Computed values

formula, space group, theory, result, experimental value
AuCsO, "I4/mmm, No. 139", HSE06 hybrid DFT, density 6.932 g/cm³; mean distance to the nearest neighbour 2.371 Å; lattice constant a 10.31 Å; lattice constant c 6.237 Å; mean distance from Cs to its 4 nearest neighbours 3.096 Å, "a = 10.16, c = 6.17 Å (diffraction); AuCsO (tetragonal, KAgO type, I-4): density 7.26 g/cm³ (directly measured density)"
Hg₄Mg₈S₇Se₄Te, "P3m1, No. 156", DFT (PBEsol), density 4.543 g/cm³; mean distance to the nearest neighbour 2.509 Å; lattice constant a 8.328 Å; lattice constant c 10.13 Å; mean distance from S to its 4 nearest neighbours 2.487 Å; mean distance from Te to its 4 nearest neighbours 2.740 Å, -
Ba2MoW5Se6, Pm, r2SCAN meta-GGA, density 9.152 g/cm³; mean distance to the nearest neighbour 2.776 Å; lattice constant a 9.069 Å; lattice constant b 4.486 Å; lattice constant c 9.072 Å; β of the conventional cell 119.9 °, -
Au₂InSb, "Pm, No. 6", DFT (PBEsol), density 12.26 g/cm³; mean distance to the nearest neighbour 2.797 Å; mean distance from Sb to its 6 nearest neighbours 2.871 Å; mean distance from In to its 6 nearest neighbours 2.870 Å, -
Pb10Mg2Te5Se6S, I4mm, HSE06 hybrid DFT, density 7.451 g/cm³; mean distance to the nearest neighbour 2.963 Å; lattice constant a 6.284 Å; lattice constant c 36.85 Å; mean distance from S to its nearest neighbour 2.488 Å; mean distance from Te to its nearest neighbour 2.968 Å, -
ordered BaGaSn₀.₅Ge₀.₅Sb₃, "Pm, No. 6", r2SCAN meta-GGA, density 5.616 g/cm³; mean distance to the nearest neighbour 2.877 Å; lattice constant a 9.281 Å; lattice constant b 4.452 Å; lattice constant c 9.632 Å; β of the conventional cell 97.00 °, -
magnesium hafnate, "R-3, No. 148", HSE06 hybrid DFT, density 7.325 g/cm³; mean distance to the nearest neighbour 2.028 Å; lattice constant a 5.289 Å; lattice constant c 14.08 Å; mean distance from Hf to its 6 nearest neighbours 2.084 Å, -
Mo₂SSe₂Te₃W, "Cm, No. 8", r²SCAN+rVV10, density 7.497 g/cm³; mean distance to the nearest neighbour 2.554 Å; lattice constant a 17.56 Å; lattice constant b 3.400 Å; lattice constant c 7.216 Å; β of the conventional cell 102.7 °, -